Simulation summary

A-type scandium(III) oxide, +1.2% [11-20] uniaxial strain / rigid-ion Morse (force field) (remark: doubtful: it relaxed to a cell whose proportions differ from the given one's by over 8%) / volume: 11.9 Å³/atom [experiment: unstrained Sc2O3 (Ia-3): volume 11.89 Å³/atom (296 K, diffraction)]
Pb2OF5 (#12) / DFT-PBE / volume: 16.8 Å³/atom
NbSF2 (#123), (001) biaxial strain, ε = -3% / revPBE / volume: 19.0 Å³/atom
Ta2Nb2AsP3 (C2), -2% uniaxial strain along [100] / DFT-r2SCAN / volume: 16.1 Å³/atom
ScAlN2 (P3m1) / PET-MAD-S 1.6 (machine-learned potential) / volume: 12.4 Å³/atom
sinoite (disilicon dinitride oxide), +2% [100] uniaxial strain / PET-OMat-S (machine-learned potential) / volume: 12.3 Å³/atom [experiment: unstrained Si2N2O (Cmc21): volume 11.70 Å³/atom (diffraction)]
TiSi3O8 (#115), +1% [001] uniaxial strain / DFT-PBEsol / volume: 18.8 Å³/atom
Ga3InN2Sb2 (#8) / DFT-PBEsol / volume: 19.7 Å³/atom
Cu2Sb (dicopper antimonide) (#129) / DFT-PBE (remark: doubtful) / volume: 16.6 Å³/atom [experiment: volume 16.28 Å³/atom (diffraction)]
SnZnMg6 (#123) / DFT (LDA) / volume: 20.8 Å³/atom
Hf2Zr3O10 (R-3m), at 10 GPa / DFT-PBE / volume: 10.6 Å³/atom
Co5IrTi2 (#38) / DFT-PBEsol / volume: 11.7 Å³/atom
HfNb2GeO8 (Cm) / SevenNet-0 (machine-learned potential) / volume: 15.0 Å³/atom
cubic double perovskite CoMnLa2O6 / DFT-PBE / volume: 11.6 Å³/atom
AlTa4Te8 (#216) / DFT-PBE / volume: 27.1 Å³/atom
beta-trisilicon tetranitride, +0.75% [0001] uniaxial strain / DFT-PBEsol / volume: 10.5 Å³/atom [experiment: unstrained Si3N4 (P63/m): volume 10.42 Å³/atom (diffraction)]